Simulation summary

1. TaF₅ (tantalum pentafluoride) (space group I4/m, No. 87): PBE+D3(BJ) (remark: doubtful) volume 15 Å3/atom; vs lab value: TaF5 (C2/m): volume 14.23 Å³/atom (diffraction)
2. Bi₅AsSe₃Te₃ (space group P3m1, No. 156): r2SCANh (remark: doubtful: the step to a band edge, which was taken from another method's bands, may not hold here) theoretical lowest direct bandgap 0.646 eV
3. MgZnBiI (space group P3m1, No. 156): DFT-LDA formation energy from the elements -0.2 eV/atom
4. ordered AlP₀.₅As₀.₅ (space group R3m, No. 160): GFN1-xTB (tight binding) volume 22 Å3/atom
5. LiAgGa2 (space group Fm-3m), on the lattice of LiPdGa2: DFT (PBEsol) frequency of the lowest Γ-point optical mode (negative values denote imaginary frequencies) 156.3 cm⁻¹
6. ordered Ga₀.₂₅Al₀.₇₅N (space group P4̄3m, No. 215), biaxial ε∥ = +2%, (001) plane: DFT (r2SCAN) E(ε) − E(0) 6.951 meV/atom, ⟨σ∥⟩ (tension positive) 5.399 GPa
7. ordered Ta₀.₅Nb₀.₅P (space group Imm2, No. 44): DFT (PBEsol) formation energy from the elements -1.1 eV/atom
8. Au (gold): RPBE elastic stiffness c44 22.68 GPa, Poisson's ratio (Voigt–Reuss–Hill average) 0.436, polycrystalline longitudinal elastic wave velocity vl 2.842 km/s, aggregate shear-wave velocity VS 0.957 km/s, Debye temperature from elastic wave velocities 122.6 K; vs lab value: C44 42 GPa (cubic, single crystal, 296.5 K), Poisson's ratio 0.43, longitudinal speed of sound 3210 m/s (polycrystal), transverse speed of sound 1.2 km/s (approximate), Debye temperature 165 K (fcc, 0 K, calorimetric)
9. ordered Ga₀.₅Al₀.₅N (space group P3m1, No. 156): DFT (PBEsol) theoretical lowest direct bandgap 2.735 eV
10. ZrReS₃Te (space group P3m1, No. 156): DFT (PBE) theoretical bandgap energy 0.0 eV
11. rock-salt tin monosulfide: PET-OMat-S (machine-learned potential) volume 25 Å3/atom; vs lab value: volume 24.39 Å³/atom (diffraction)
12. Pb₂CdSe₃ (space group P3̄m1, No. 164): WC theoretical lowest direct bandgap 0.480 eV
13. YSc₂Al₃N₆ (space group C2/m, No. 12), biaxial ε∥ = +2%, (001) plane: DFT (PBEsol) frequency of the lowest Γ-point optical mode (negative values denote imaginary frequencies) -157.5 cm⁻¹, one-third of the trace of the high-frequency dielectric tensor 8.103, mean long-wavelength refractive index 2.846
14. MgGeN₂ (magnesium germanium nitride) (space group R3̄m, No. 166), biaxial ε∥ = -2%, (0001) plane: MACE-MPA-0+D3(BJ) (machine-learned potential) (remark: without LO-TO splitting) highest-frequency Γ mode without LO–TO splitting 677 cm⁻¹
15. InAu₇O₄ (space group C2/m, No. 12), biaxial ε∥ = +1%, (100) plane: DFT (PBE) b-axis lattice constant 6.672 Å, c-axis lattice parameter 10.06 Å, mass per unit volume 11.00 g/cm³, ε⊥ (normal to the (100) plane) -1.708 %
16. AgCoCrO₄ (space group Imma, No. 74): DFT (r2SCAN) max. atomic spin moment ms 2.660 Bohr magnetons
17. MnVCS (space group P3m1), -1.2% biaxial strain in the (0001) plane: DFT (PBEsol) a 2.891 Å, c-axis lattice parameter 11.39 Å, mass per unit volume 6.043 g/cm³, mean distance to the closest neighbouring atom 2.125 Å, d_min(C–first shell) 2.005 Å, longest C–neighbour distance in the first coordination sphere 2.113 Å
18. theta-alumina (space group C2/m, No. 12): PET-OMAD-S+D3(BJ) (machine-learned potential) volume 9 Å3/atom; vs lab value: volume 9.37 Å³/atom (diffraction)
19. ordered ReS₁.₂₅Se₀.₂₅Te₀.₅ (space group P3m1, No. 156), at 2 GPa: rev-vdW-DF2 N(E) within ~0.4 eV of EF 0.731 states/eV per atom
20. brookite titanium dioxide, biaxial ε∥ = +1.6%, (010) plane: GFN1-xTB (tight binding) theoretical lowest direct bandgap 2.142 eV; vs lab value: unstrained TiO2 (brookite, Pbca): band gap 3.2 eV (direct)
21. MoO3 (space group Pna21), +0.75% shear strain between [001] and [010]: DFT-LDA (remark: doubtful) hole effective mass (harmonic mean over directions) 3.415 m_0
22. GaTe (gallium telluride), ultrathin sheet: PBE+D3(BJ) average electron effective mass 0.28 m_0
23. BiVC₂ (space group P6₃mc, No. 186), biaxial ε∥ = +2.4%, (0001) plane: PBE+D3(BJ) E(ε) − E(0) 14.79 meV/atom, ⟨σ∥⟩ (tension positive) 5.742 GPa
24. α-gallium oxide: r2SCAN+D3(BJ) hole effective mass (harmonic mean over directions) 1.377 m_0